ordered CSi₁.₅Ge₂.₅ in No. 160 was studied in PET-OMAD-S (machine-learned potential), where its lowest optical phonon at the zone centre (negative if imaginary) equals 57.88 cm⁻¹.
WBaO₃ in No. 221 was studied in r2SCAN+rVV10, where its volume equals 13 Å³ per atom.
Within HSEsol, ordered GaTe₀.₅S₀.₅ in No. 164 (+4.5% [11̄00]/[0001] shear strain) is found to have a calculated smallest direct gap of 1.415 eV.
2H-WSe₂ (+1.5% [112̄0]/[0001] shear strain) was studied in r2SCAN+D3(BJ), where its lowest optical phonon at the zone centre (negative if imaginary) equals 21.93 cm⁻¹.
Within SevenNet-0 (machine-learned potential), Cs2RbMg3H9 in R-3m (-3% uniaxial strain along [11-20]) is found to have a lowest optical phonon at the zone centre (negative if imaginary) of 52.32 cm⁻¹.
When Lu4Ba3O9 (R3) is measured, the band gap is 5.64 eV (powder, diffuse reflectance). Lu₄Ba₃O₉ in No. 146 was studied in r2SCAN+D3(BJ)-ATM, where its calculated smallest direct gap equals 3.949 eV.
Within MACE-MPA-0 (machine-learned potential), VTi₃C₂N₂ in No. 65 is found to have a shear modulus (Hill average) of 197.8 GPa, a Young's modulus (Hill average) of 484.6 GPa, a Poisson's ratio (Hill average) of 0.225, a longitudinal speed of sound in a polycrystal of 10.17 km/s, a transverse speed of sound in a polycrystal of 6.058 km/s and an elastic Debye temperature of 942.8 K.
Mg2RuPtCu4 in I4/mmm was studied in SevenNet-l3i5 (machine-learned potential) (remark: without LO-TO splitting), where its highest zone-center phonon frequency equals 317 cm⁻¹.
ordered CaSn₀.₅Ge₀.₅Te₂ in No. 10 was studied in r²SCAN, where its formation energy equals -1.0 eV per atom.
Cu3Au-type Cu₃Pt (+2% [110] uniaxial strain) was studied in HSE06, where its volume equals 13 Å³ per atom.
Within PBEsol, ScIr2AgB2 in Cmmm is found to have a volume of 13 Å³ per atom.
BaHOBr in No. 186 was studied in optB88-vdW, where its volume equals 24 Å³ per atom.